Simulation summary

Task: estimate the HSE06 result for CoPt3O6 in Cmmm.
Answer: calculated minimum vertical gap between the valence and conduction bands 1.34 eV

Q: What does Boltzmann equation in r2SCAN+rVV10 give for Ag2In2TeS3 in C2?
A: The proportion of κL due to wave-like phonon tunnelling at 300 K (Boltzmann equation, r2SCAN) is 17.84 %, the ratio of κL in the most conductive direction to that in the least conductive at 300 K (Boltzmann transport, r²SCAN) is 1.44, the lattice contribution to the thermal conductivity along the least conducting axis at 300 K, calculated by solving the BTE with the r²SCAN functional is 0.50 W/m-K, the average frequency-normalised phonon linewidth at 300 K (Boltzmann transport, r2SCAN) is 4.95 % and the direction-averaged lattice contribution to the thermal conductivity at 300 K from Boltzmann transport theory at the r2SCAN level is 0.59 W/m-K.

Q: What does HSE06 give for tetragonal Ga₂Sr₃O₆ in I4/mmm?
A: The volume per atom is 13.6 Å³ per atom.

Task: estimate the r2SCAN+rVV10 result for rhombohedral ordered ZnSe₀.₇₅S₀.₂₅ in R3m.
Answer: highest principal lattice thermal conductivity (LTC) at 300 K from an r2SCAN phonon BTE calculation 16.94 W/m-K

Task: estimate the r2SCAN+rVV10 result for Ca2Pt2Zn in Immm.
Answer: formation energy from the elements -0.92 eV/atom

Task: estimate the Boltzmann equation in r2SCAN result for cubic Zn₃Mo in Pm3̄m (temperature: 300) (remark: without scattering by electrons; metallic, and in good metals electrons carry most of the heat; the lattice part leaves out scattering by electrons, so may be too high).
Answer: direction-averaged lattice contribution to the thermal conductivity at 300 K from Boltzmann transport theory at the r2SCAN level 15.78 W/m-K, lattice contribution to the thermal conductivity along the least conducting axis at 300 K, calculated by solving the BTE with the r²SCAN functional 15.78 W/m-K and ratio of κL in the most conductive direction to that in the least conductive at 300 K (Boltzmann transport, r²SCAN) 1.00

Task: estimate the HSEsol result for tetragonal SnAl₂MgAs₄ in I4̄2m.
Answer: calculated Eg 1.89 eV

Task: estimate the r2SCAN result for spinel hafnium(IV) nitride.
Answer: highest principal lattice thermal conductivity (LTC) at 300 K from an r2SCAN phonon BTE calculation 12.19 W/m-K

Q: What does r2SCAN+rVV10 give for cubic Pb₃Gd in Pm3̄m?
A: The modulus of rigidity (G) is 13 GPa and the elastic modulus (E) is 38 GPa.

Q: What does r2SCAN give for tetragonal In₄PtLi in I4/mcm?
A: The density is 8.67 g/cm3, the energy relative to competing phases is 22 meV per atom, the energy of cohesion is 3.23 eV/atom and the total density of states (TDOS) at EF is 0.35 per eV per atom.

Task: estimate the r2SCAN result for cubic SnCrRu₂ in Fm3̄m.
Answer: −ε1/ε2 at 633 nm 0.00, reflectance (633 nm) 59 % and CIELAB a* − b* -1.1

Q: What does r2SCAN give for tetragonal Ag₃GeS₄ in I4̄2m?
A: The current spin polarization (I_maj − I_min)/(I_maj + I_min) is 0.00 %, the minimum plasma energy ħω_p over all directions is 2.05 eV, the intraband plasma frequency maximised over crystal directions is 2.25 eV, the product of bulk resistivity and electron mean free path is 22.3 10⁻¹⁶ Ω m², the resistivity times electron mean free path along the axis where the product is smallest is 19.7 10⁻¹⁶ Ω m² and the worst-axis ρλ product is 30.5 10⁻¹⁶ Ω m².

Task: estimate the r2SCAN+rVV10 result for monoclinic Rb₄P₂Se₉(021) in C2/c.
Answer: surface energy per unit area 0.26 J/m^2

Q: What does a learned potential, Reuss's bound at 300 K, on a structure that the potential relaxed and DFT didn't give for tetragonal ordered Hf₀.₂Zr₀.₈C in I4/m?
A: The bulk modulus in the Reuss approximation at 300 K computed with a machine-learned force field is 235.0 GPa.

Q: What does r2SCAN give for monoclinic AlAu₂Pd₈ in C2/m?
A: The density is 12.62 g/cm3, the energy relative to competing phases is 6 meV per atom, the energy of cohesion is 4.22 eV/atom and the total density of states (TDOS) at EF is 0.85 per eV per atom.

Task: estimate the r2SCAN result for orthorhombic Ga₃IrBa in Imma.
Answer: volume per atom 22.2 Å³ per atom

Q: What does r2SCAN give for orthorhombic CuY₄S₃ in Cmmm?
A: The Λ at κ_cum/κL = 0.5 (r2SCAN phonon BTE, 300 K) is 75.9 nm, the four-phonon scattering fraction for heat-carrying modes at 300 K from the Boltzmann transport equation with r2SCAN is 6.4 % and the r2SCAN isotope effect P = (κ_pure − κ_nat)/κ_nat on the lattice thermal conductivity at 300 K is 0.64 %.

Q: What does r2SCAN+rVV10 give for rhombohedral Ni₃TeSe in R3?
A: The spectral width of the hyperbolic region is 0.00 eV, the C*ab is 7, the lightness in CIE L*a*b* colour space is 81, the CIELAB a* is -1, the b* color value (+ yellow, − blue) is 7 and the lowest principal plasma energy is 3.45 eV.

Task: estimate the r2SCAN result for cubic PbTl₂O₄ in Fd3̄m.
Answer: density 9.70 g/cm3, energy relative to competing phases 29 meV per atom and energy of cohesion 3.51 eV/atom

Q: What does rev-vdW-DF2 give for rhombohedral Sn₂Te₃ in R3̄?
A: The net spin moment is 0.00 μB per atom.

Task: estimate the HSE06 result for tetragonal SnBe₂GeSb₄ in I4̄.
Answer: calculated Eg 0.55 eV

Q: What does r2SCAN give for tetragonal BaO₃ in P4̄2₁m?
A: The calculated Eg is 2.78 eV.

Task: estimate the r2SCAN result for orthorhombic RuMo₂V₃ in Cmmm.
Answer: modulus of rigidity (G) 102 GPa and elastic modulus (E) 268 GPa

Q: What does r2SCAN+U give for monoclinic TaMn₂Se₆ in C2/m?
A: The compression modulus is 27 GPa.

Q: What does r2SCAN give for tetragonal Ga₃K₂(101) in I4/mmm?
A: The surface energy per unit area is 0.32 J/m^2.

Q: What does r2SCAN+rVV10 give for the (011̄3) face of trigonal GeSe₂ (germanium diselenide) in P3̄m1?
A: The surface energy per unit area is 0.18 J/m^2.

Q: What does r2SCAN give for cubic perovskite strontium molybdate(IV)?
A: The spectral width of the transparent region above the lowest plasmon frequency is 1.42 eV, the C*ab is 54, the lightness in CIE L*a*b* colour space is 81, the CIELAB a* is -10, the b* color value (+ yellow, − blue) is 53 and the lowest principal plasma energy is 2.03 eV.

Q: What does r2SCAN give for monoclinic Bi₂Ba₅O₂ in C2/m?
A: The net spin moment is 0.00 μB per atom.

Task: estimate the r2SCAN+rVV10 result for tetragonal Bi₂ZnBa in I4/mmm.
Answer: volume per atom 31.6 Å³ per atom

Q: What does r2SCAN give for the (0001) surface of Pr6OsO12 in R-3?
A: The surface energy per unit area is 0.76 J/m^2.

Q: What does r2SCAN give for hexagonal Co₆WTa in P6̄m2?
A: The formation energy from the elements is 0.00 eV/atom.

Task: estimate the HSE06 result for orthorhombic GaY₃O₆ in Cmc2₁.
Answer: calculated Eg 5.47 eV
Experimentally, GaY3O6 (Cmc21) has a band gap of 5.49 eV (powder, UV-visible absorption).